First-principles data

MgZnHg2S4 (space group I-42m), on the lattice of MgCdHg2S4 by HISS → calculated VBM–CBM gap 2.14 eV
NiCu2In4 (space group No. 166), at the lattice parameters of NiAu2In4 by DFT-HSE06 → calculated VBM–CBM gap 0.00 eV
VAu (space group No. 129), at the lattice parameters of TiAu by DFT-HSE06 → calculated VBM–CBM gap 0.00 eV
L12 Fe3Pt (space group No. 221), -2.4% biaxial strain parallel to (110) by TM → calculated VBM–CBM gap 0.00 eV
SiSn (space group Pmma), +2.4% biaxial strain in the (001) plane by SCAN0 → calculated VBM–CBM gap 0.87 eV
Ruddlesden-Popper dibarium stannate, +1% uniaxial strain parallel to [110] by r²SCANh+SOC → calculated VBM–CBM gap 4.23 eV
Zn2CdHg3O6 (space group No. 1) by DFT-r2SCAN (remark: doubtful: the gap is so narrow that the bands may be crossed or inverted) → calculated VBM–CBM gap 0.08 eV
InGa3As4 (space group No. 25), -0.5% biaxial strain parallel to (010) by HISS → calculated VBM–CBM gap 1.46 eV [measured: In0.25Ga0.75As (alloy, F-43m): band gap 1.18 eV (film, strained on GaAs, optical measurement)]
Mg3Hf2TiIr3Ga3 (space group No. 44) by HISS → calculated VBM–CBM gap 1.68 eV
BeZnGe2As4 (space group No. 82), -1% uniaxial strain parallel to [110] by r²SCAN-L → calculated VBM–CBM gap 0.74 eV
RbZn2BO3Cl2 (space group R32), at 3 GPa by DD-RSH-CAM+SOC → calculated VBM–CBM gap 8.50 eV [measured: RbZn2BO3Cl2 (R32) at ambient pressure: optical gap 6.25 eV (UV absorption edge)]
orthorhombic magnesium silicon nitride (space group No. 33) by M05 → calculated VBM–CBM gap 6.96 eV [measured: band gap 5.6 eV (X-ray emission and absorption)]
VTl2F4 (space group No. 139) by DFT-HSE06 (remark: doubtful) → calculated VBM–CBM gap 1.18 eV
NaAgF6 (space group No. 166), under 1.5 GPa pressure by DSH → calculated VBM–CBM gap 5.19 eV
LiCa2PSe (space group No. 123), (001)-plane biaxial strain: -4.5%, cell clamped out of plane by DD-r²SCANH → calculated VBM–CBM gap 2.60 eV
Mn4Pt3Ni (space group No. 123) by LDA (VWN) → calculated VBM–CBM gap 0.00 eV
Sn3S3Se2Te (space group P3m1) by rVV10+SOC → calculated VBM–CBM gap 0.00 eV
Na7TaO6 (space group No. 146) by DFT-HSE06 → calculated VBM–CBM gap 4.36 eV
SnSi3 (space group No. 63), (001)-plane biaxial strain: -3%, cell clamped out of plane by DFT-HSE06 → calculated VBM–CBM gap 0.00 eV
Al3B2P3As2 (space group No. 160) by r²SCAN+SOC → calculated VBM–CBM gap 0.76 eV
CaPt6B2 (space group No. 191) by optB86b-vdW → calculated VBM–CBM gap 0.00 eV
Be2Zn2Te3Se (space group No. 5) by DFT-HSE06 → calculated VBM–CBM gap 2.70 eV
InPb (space group Fddd) by DFT-HSE06 → calculated VBM–CBM gap 0.00 eV [measured: InPb (phase not stated): band gap 0 eV (a metal, no gap)]
BaCdOSe (space group No. 186), -0.75% biaxial strain parallel to (0001) by r²SCAN+D4 → calculated VBM–CBM gap 2.17 eV
Ta2NbNi (space group P4/mmm) by DFT-HSE06 → calculated VBM–CBM gap 0.00 eV
In4S4TeSe (space group C2/m) by r²SCAN+rVV10 → calculated VBM–CBM gap 0.30 eV
2H-niobium(IV) sulfide (space group No. 194) by MS1 → calculated VBM–CBM gap 0.00 eV [measured: band gap 0 eV (2H, a metal, no gap)]
K4PtP2S8 (space group No. 2) by B3LYP → calculated VBM–CBM gap 3.54 eV
Cd3Al2Te6 (space group No. 146), at the lattice parameters of Zn3Al2Te6 by DFT-HSE06 → calculated VBM–CBM gap 2.27 eV
NaNCO (space group No. 160) by DFT-HSE06 → calculated VBM–CBM gap 5.94 eV
D022 VNi3 (space group I4/mmm), -1.5% biaxial strain in the (001) plane by DFT-r2SCAN → calculated VBM–CBM gap 0.00 eV
TiAuZn2 (space group No. 216) by vdW-DF → calculated VBM–CBM gap 0.00 eV